Simulation summary

As2Ga5PSb2 in Cm was studied in DFT (PBE), where its lattice parameter a equals 21.61 Å, its cell parameter along the b axis equals 4.165 Å, its c equals 5.879 Å, its density equals 5.040 g/cm^3, its average distance from each atom to its closest neighbor equals 2.496 Å and its conventional-cell β equals 105.8 °.
Within MS2, a sheet of Mo2S5Se3W2 (+2.4% uniaxial strain in its plane, at right angles to a shortest lattice vector) is found to have a hole effective mass (harmonic mean over directions) of 2.358 m₀.
Within DFT (PBE), CeMg2Si2-type As2BaPd2 is found to have a volume per atom of 22.5 Å3/atom.
InO3Sc in R3c (on the lattice of InAlO3) was studied in PBE0, where its calculated E_gap equals 6.00 eV.
O4Rb4Sn in P-1 (+3% uniaxial strain along [100], other dimensions held) was studied in PBEsol0, where its calculated E_g (direct) equals 4.290 eV.
Within WC, AlN3ScY in P3m1 (-0.8% uniaxial strain along [1-100]) is found to have a calculated E_gap of 0.31 eV.
Within MEAM (force field), FeMnNi6 in P4/mmm (+3.6% biaxial strain in the (110) plane) is found to have a volume per atom of 11.8 Å3/atom.
NbO10SbTa2 in Amm2 was studied in DFT (PBE), where its density equals 4.988 g/cm^3, its average distance from each atom to its closest neighbor equals 1.883 Å, its lattice parameter a equals 7.193 Å, its cell parameter along the b axis equals 7.160 Å, its c equals 9.522 Å and its mean distance between the antimony site and the 3 closest atoms equals 1.911 Å.
Heusler MnNi2Si was studied in optB86b-vdW, where its DOS near E_F (about ±0.2 eV) equals 0.696 states/eV per atom, its ⟨v_F⟩ equals 3.848 10⁵ m/s, its degree of spin polarisation around E_F equals -29.97 % and its largest on-site spin moment equals 3.213 Bohr magnetons.
Within PBE+U, Ag2MnO8V3 in P31c is found to have a largest on-site spin moment of 4.540 Bohr magnetons.
Within DFT (PBE), Pb2SSe2Sn in Immm (remark: without LO-TO splitting) is found to have a highest-frequency Γ mode without LO–TO splitting of 178 cm-1.
As measured, unstrained SiO2 (P42/mnm) has an optical gap of 8.75 eV (single crystal, 290 K, optical absorption threshold). SiO2 in P6222 (+1% biaxial strain in the (10-10) plane) was studied in HSE06@PBE, where its calculated E_g (direct) equals 7.652 eV.
Experiment gives GaN (hexagonal, P63mc) at ambient pressure a refractive index of 2.4. Experiment gives GaN (wurtzite, P63mc) at ambient pressure an electronic permittivity of 5.35 (high-frequency). Within DFT (PBE), wurtzite GaN in P63mc (at 9 GPa) is found to have a lowest optical phonon frequency at Γ (imaginary shown as negative) of 134.6 cm-1, a one-third of the trace of the high-frequency dielectric tensor of 5.697, a static refractive index n(0) averaged over directions of 2.387 and a birefringence (n_e − n_o) of 0.038.
Within DFT-LDA, a sheet of HfSe4Zr (+3% uniaxial strain along a shortest lattice vector, other dimensions held) is found to have an electron effective mass of 0.30 m₀.
Measurements on CdI2 (P63mc) find a smallest direct gap of 3.8 eV (at an unstated temperature, by optical reflectivity, on a single crystal). CdI2 in P42/nmc (on the lattice of HgI2) was studied in rVV10, where its calculated E_g (direct) equals 1.654 eV.
Al2S3 in R-3c was studied in DFT (PBE) (remark: without LO-TO splitting), where its highest-frequency Γ mode without LO–TO splitting equals 396 cm-1.